Calculated properties

compound	space group	system	theory	remark	result	measured
CdHgTe2	P-4m2	-	DFT-PBE	-	bulk modulus 35 GPa	-
LaMg4NaP4	P2/m	-	BLYP+D3	-	calculated smallest direct gap 1.041 eV	-
VSnSe2S2	P3m1	-	DFT-r2SCAN	doubtful: it includes the strain energy of another functional's geometry	energy of formation -0.62 eV per atom	-
NiCdGa4Bi4	C222	at 4.5 GPa	DFT (LDA)	-	density of states within about 0.2 eV of the Fermi level 0.469 states/eV per atom	-
GeBi3SbSe7	P3m1	-	HSE03	doubtful: the step to a band edge, which was taken from another method's bands, may not hold here	calculated smallest direct gap 0.417 eV	-
tetragonal TiBaO3	-	-	rigid-ion Morse (force field)	doubtful	volume 12.8 Å³ per atom	volume 12.86 Å³/atom (diffraction)
IrRu4	Cm	-	DFT-PBEsol	-	volume 13.5 Å³ per atom	-
T1-phase NaNbO3	Cmcm	-	WC	doubtful: it includes the strain energy of another functional's geometry	energy relative to the R3c structure 8.65 meV/atom	-
WTa7C6Si2	Cm	-	DFT (LDA)	-	density of states within about 0.4 eV of the Fermi level 0.383 states/eV per atom	-
Zn2Cd2S3Se	P3m1	uniaxial strain ε = +1.5% along [0001]	PBE+D4	-	volume 23.2 Å³ per atom	-
Mn5Si3	P63/mcm	in the unit cell of Nb5Si3	optB86b-vdW	-	calculated band gap 0.00 eV	-
GaLiSSe	-	free-standing 2D crystal, in the unit cell of InGaSSe	DFT (LDA)	doubtful	ionization potential 3.74 eV	-